DFT results

Q: What does DFT-LDA give for Fe$_{6}$Co$_{4}$NiPd (space group C2/m) (remark: doubtful: it includes the strain energy of another functional's geometry)?
A: The E$_{f}$ is 0.10 eV per atom.

Task: estimate the HSE result for Pd2PtCu (space group P4/mmm).
Answer: bulk modulus B 183 GPa

Q: What does r²SCAN give for Be$_{2}$Zn$_{2}$Te$_{3}$S (space group Cm)?
A: The theoretical density is 5.058 g/cm^3, the average nearest-neighbor distance ⟨d$_{NN}$⟩ is 2.363 Å, the lattice parameter along the a axis is 13.25 Å, the lattice parameter b is 4.025 Å, the unit cell dimension c is 7.050 Å and the lattice parameter β (conventional cell) is 100.2 °.

Task: estimate the MACE-MPA-0 (machine-learned potential) result for Fe3Ge (space group Fm-3m) (+2% biaxial strain in the (110) plane) (remark: without LO-TO splitting).
Answer: highest phonon wavenumber at q = 0 (without LO–TO splitting) 246 cm-1

Task: estimate the r²SCAN+D3(BJ) result for ordered Si$_{0.5}$Ge$_{0.5}$Cl$_{2}$ (space group Pmn2$_{1}$) (+3% biaxial strain parallel to (100)).
Answer: calculated direct band gap 2.305 eV

Q: What does HSE12s give for Tl$_{4}$SbBi$_{3}$ (space group P-43m)?
A: The calculated electronic band gap is 0.00 eV.

Q: What does r²SCAN give for CaSn$_{2}$S$_{3}$ (space group I4/mmm)?
A: The hole effective mass (harmonic mean over directions) is 0.088 m_e and the median photon energy of the optical transitions is 2.374 eV.

Q: What does vdW-DF3-opt1 give for VTa$_{2}$ (space group I4/mmm)?
A: The atomic volume is 16.2 Å3/atom.

Task: estimate the SCAN result for NbNiSi (space group Imma).
Answer: atomic volume 12.9 Å3/atom

Q: What does GGA-PBEsol give for Ti$_{3}$RhAl$_{3}$Sn$_{2}$ (space group P-62m) (constrained to the Sc$_{3}$RhAl$_{3}$Sn$_{2}$ lattice)?
A: The N(E) within ~0.2 eV of E$_{F}$ is 1.059 states/eV per atom, the spin polarization near the Fermi level is 7.75 % and the largest local spin magnetic moment μ$_{spin}$ is 0.225 μB.

Task: estimate the GGA-PBEsol result for ScMn2Si2 (space group I4/mmm) (remark: doubtful: it relaxed to a cell whose proportions differ from the given one's by over 8%).
Answer: N(E) within ~0.4 eV of E$_{F}$ 0.643 states/eV per atom, spin polarization near the Fermi level 11.22 % and largest local spin magnetic moment μ$_{spin}$ 1.736 μB

Q: What does AM05 give for CsNa$_{2}$CuO$_{2}$ (space group I4/mmm)?
A: The lowest q = 0 optical phonon frequency ν$_{opt}$ (minus sign if imaginary) is 42.08 cm-1.

Task: estimate the r²SCAN result for LaCuGe2 (space group R-3m) (remark: doubtful).
Answer: direction-averaged Drude plasma frequency 2.884 eV, intraband plasma frequency ω$_{p}$ (E ∥ ab) 3.159 eV and unscreened plasma frequency along c 2.236 eV

Q: What does HSE give for Ta$_{2}$Ni (space group Fmmm)?
A: The N(E) within ~0.2 eV of E$_{F}$ is 0.701 states/eV per atom and the average Fermi velocity is 4.761 10⁵ m/s.

Q: What does r²SCAN give for K2CdO2 (space group I4/mmm)?
A: The calculated direct band gap is 2.036 eV.

Task: estimate the PBEsol+SOC result for Ni$_{7}$Ag (space group Fm-3m) (constrained to the Pd$_{7}$Ag lattice).
Answer: largest local spin magnetic moment μ$_{spin}$ 0.763 μB and magnitude of the largest atomic orbital magnetic moment 0.099 μB

Task: estimate the rVV10 result for hexagonal Sb$_{2}$Te.
Answer: atomic volume 33.7 Å3/atom

Q: What does DFT-LDA give for ZrTiNi$_{2}$Ge$_{4}$ (space group P4mm) (at a pressure of 15 GPa)?
A: The N(E) within ~0.2 eV of E$_{F}$ is 0.624 states/eV per atom.

Task: estimate the HSE result for LaGe$_{5}$ (space group Immm) (+2.25% biaxial strain parallel to (100)).
Answer: N(E) within ~0.2 eV of E$_{F}$ 0.368 states/eV per atom, strain energy 8.409 meV atom⁻¹ and half-trace of the in-plane stress tensor (compression negative) 2.838 GPa

Task: estimate the GGA-PBEsol result for B$_{2}$NP (space group I-42d) (-2.4% biaxial strain parallel to (001)).
Answer: calculated electronic band gap 2.00 eV

Q: What does r²SCAN give for delafossite CuAlO$_{2}$ (space group R-3m)?
A: The E$_{f}$ is -2.29 eV per atom.

Task: estimate the N12 result for BaRhAs$_{2}$ (space group R-3m).
Answer: atomic volume 21.8 Å3/atom

Q: What does B1WC give for InAl4NAs4 (space group R3m) (on the lattice of InGa4NAs4)?
A: The calculated direct band gap is 0.538 eV.

Task: estimate the r²SCAN+rVV10 result for Zn$_{3}$V$_{2}$O$_{8}$ (space group P-1).
Answer: E$_{f}$ -2.15 eV per atom

Task: estimate the SCAN+rVV10 result for Hf$_{2}$NbSn (space group P4/mmm).
Answer: E$_{f}$ -0.34 eV per atom

Task: estimate the HSE result for Au$_{3}$InAl$_{2}$ (space group P4/mmm).
Answer: N(E) within ~0.2 eV of E$_{F}$ 0.319 states/eV per atom

Q: What does DFT-LDA give for Ta$_{5}$Rh (space group P4/mmm) (-2% biaxial strain parallel to (001))?
A: The N(E) within ~0.2 eV of E$_{F}$ is 0.811 states/eV per atom.

Task: estimate the GGA-PBEsol result for Ba2Fe2Rh2BiAs3 (space group C2).
Answer: E$_{f}$ -0.56 eV per atom

Experiment gives unstrained MgCu2SiSe4 (Pmn21) a volume of 21.98 Å³/atom (293 K, diffraction).
Task: estimate the r²SCAN result for MgCu$_{2}$SiSe$_{4}$ (space group Pmn2$_{1}$) (+2.4% [010] uniaxial strain).
Answer: atomic volume 22.2 Å3/atom

Task: estimate the DD-RSH-CAM result for ordered AlP$_{0.6}$As$_{0.4}$ (space group C2).
Answer: calculated direct band gap 2.712 eV

Q: What does HSE give for Ga$_{2}$Al$_{3}$P$_{3}$As$_{2}$ (space group Imm2)?
A: The calculated direct band gap is 2.252 eV.

Task: estimate the PBEsol+SOC result for TiAu$_{3}$ (space group Fmmm).
Answer: N(E) within ~0.4 eV of E$_{F}$ 0.715 states/eV per atom